With PBEsol, we obtain for Hf4CuGeC2 [P-6m2] an E_form of -0.68 eV per atom. Calculations on RuZrTe [F4̄3m, no. 216] with WC yield an E_form of -0.68 eV per atom. Calculations on TlNa₂KBr₂Cl₂ [P2/m, no. 10] with PET-OMat-S+D3(BJ) (machine-learned potential) yield an E_form of -1.76 eV per atom. With PBEsol, we obtain for Al2AsSb [P-4m2] an E_form of -0.24 eV per atom. Calculations on NbSrO₃ [Imma, no. 74] with rSCAN (remark: doubtful: it includes the strain energy of another functional's geometry) yield an E_form of -3.04 eV per atom. With PET-MAD-S 1.6+D3(BJ) (machine-learned potential), we obtain for Hg₃Cd₂MgTe₆ [P3m1, no. 156] an E_form of -0.45 eV per atom. Calculations on CaLi₂GeSe₂S₂ [Fmm2, no. 42] with PET-OMAD-S (machine-learned potential) yield an E_form of -1.16 eV per atom. With PBEsol, we obtain for orthorhombic PtSi [Pnma] an E_form of -0.73 eV per atom. When it is measured, the formation enthalpy is -120 kJ/mol (298.15 K). With PBEsol, we obtain for ZnCdMg₂Se₃S [Cm, no. 8] an E_form of -0.95 eV per atom. Calculations on Y2SiSe [P4/mmm] with MS2 (remark: doubtful: it includes the strain energy of another functional's geometry) yield an E_form of -1.40 eV per atom. With WC, we obtain for ordered W₀.₅Mo₀.₅O₂ [Imm2, no. 44] (remark: doubtful: it includes the strain energy of another functional's geometry) an E_form of -1.72 eV per atom. With r2SCAN, we obtain for AlRhIrTa [I4̄m2, no. 119] an E_form of -0.84 eV per atom. With r2SCAN, we obtain for Nb₂YK₃O₈ [P3̄m1, no. 164] an E_form of -2.84 eV per atom. Calculations on Pt₃W₂Nb [P4/mmm, no. 123] with PET-OMat-S (machine-learned potential) yield an E_form of -0.33 eV per atom. With r2SCAN, we obtain for TiMo2SiC2 [P63/mmc] an E_form of -0.49 eV per atom. Calculations on Ca₄Sr₂P₃At₃ [C2/m, no. 12] with WC (remark: doubtful: it includes the strain energy of another functional's geometry) yield an E_form of -1.42 eV per atom. Calculations on Sc3RhZn2 [P4/mmm] with HSE06 yield an E_form of -0.67 eV per atom. Calculations on ordered Sc₀.₅Al₀.₅N [P4/nmm, no. 129] with rSCAN (remark: doubtful: it includes the strain energy of another functional's geometry) yield an E_form of -1.76 eV per atom. With SCAN, we obtain for CuScSi [P6̄2m, no. 189] (remark: doubtful: it includes the strain energy of another functional's geometry) an E_form of -0.70 eV per atom. Calculations on GaInPoSe₂ [Cc, no. 9] with r2SCAN yield an E_form of -0.57 eV per atom. Calculations on ordered Ba₀.₅Sr₀.₅O₂ [Pmmm, no. 47] (superlattice, 1/1 stacking) with r2SCAN yield an E_form of -2.01 eV per atom. Calculations on Au₂NaCsF₈ [Imm2, no. 44] with r2SCAN (remark: doubtful: it relaxed to a cell whose proportions differ from the given one's by over 8%) yield an E_form of -1.87 eV per atom. With r2SCAN, we obtain for lanthana (La₂O₃) [R3̄c, no. 167] an E_form of -3.71 eV per atom. When La2O3 (A-type, P-3m1) is measured, the formation enthalpy is -1793.7 kJ/mol (298 K). Calculations on CuPt₃ [P6₃/mmc, no. 194] with WC yield an E_form of -0.06 eV per atom.